Q: What does DD-RSH-CAM give for Rb2SrCd2S4 [C2/m] (+1% biaxial strain in the (001) plane)?
A: The calculated band gap is 3.57 eV.

Q: What does GGA-PBEsol give for Ba2Sc2P2O [I4/mmm]?
A: The calculated band gap is 0.00 eV.

Q: What does HISS+SOC give for ZrNb3C4 [Pm-3m]?
A: The calculated band gap is 0.00 eV.

Task: estimate the HSE result for Sc2InY2N5 [I4mm].
Answer: calculated band gap 1.28 eV

Q: What does GAM give for GaVO4 (gallium vanadate) [I-4] (at 2 GPa)?
A: The calculated band gap is 3.04 eV.

Task: estimate the HSE result for Cs2Ga2SeTe3 [C2].
Answer: calculated band gap 2.17 eV

Task: estimate the SCAN+rVV10 result for Sc2Y [I4/mmm].
Answer: calculated band gap 0.00 eV

Task: estimate the HSE result for BaLaCuS2Te [Cmcm].
Answer: calculated band gap 1.63 eV

Task: estimate the optB86b-vdW result for AgSc2AsSe2 [I-4m2] (+3% [100] uniaxial strain, lateral dimensions fixed).
Answer: calculated band gap 1.03 eV

Q: What does DSH give for zincblende beryllium sulfide (ε_biax = +0.75% in the (110) plane)?
A: The calculated band gap is 4.60 eV.
In experiments on unstrained BeS (F-43m), the band gap is 5.5 eV.

Task: estimate the HSE06+D3(BJ) result for AsP [P-3m1] (at 2 GPa).
Answer: calculated band gap 0.00 eV
Measurements on AsP (alloy, Cmce) at ambient pressure find a band gap of 0.23 eV (FTIR absorption).

Q: What does DD-PBE0 give for Cd2PbS2Te [I-4m2]?
A: The calculated band gap is 1.87 eV.

Q: What does HSE give for open-framework silicon (Si24) (-0.8% uniaxial strain parallel to [010])?
A: The calculated band gap is 0.99 eV.
In experiments on unstrained Si (open-framework Si24, Cmcm), the band gap is 1.3 eV (quasidirect).

Task: estimate the HSE result for Ti3WRu2 [P4/mmm].
Answer: calculated band gap 0.00 eV

Task: estimate the HSE result for Si5C3 [Amm2] (at 4 GPa).
Answer: calculated band gap 0.00 eV

Task: estimate the HSE result for CrIn2SbO8 [Cmmm] (on the lattice of MoIn2SbO8).
Answer: calculated band gap 1.48 eV

Q: What does HSE give for Ag2PbCdCl6 [R3]?
A: The calculated band gap is 4.12 eV.

Task: estimate the HSE result for La2Pt2SbP [P3m1].
Answer: calculated band gap 0.00 eV

Task: estimate the r2SCAN-L result for γ-iron disilicide ((111) biaxial strain, ε∥ = +1%, ε⊥ = 0).
Answer: calculated band gap 0.00 eV
Experimentally, unstrained FeSi2 (orthorhombic β, Cmce) has a band gap of 0.85 eV (298 K, direct).

Task: estimate the N12-SX result for RbK3Na2As2 [P3m1] (-3% uniaxial strain along [11-20], other dimensions held).
Answer: calculated band gap 0.70 eV

Q: What does WC give for Fr2MnI4Cl2 [I4/mmm]?
A: The calculated band gap is 0.00 eV.

Task: estimate the HSE result for La6MnZnN2 [I4/mmm].
Answer: calculated band gap 0.00 eV

Q: What does LAK give for LiFeBr4 [I-4]?
A: The calculated band gap is 1.89 eV.

Q: What does LDA give for InAl5Sb6 [R3]?
A: The calculated band gap is 0.84 eV.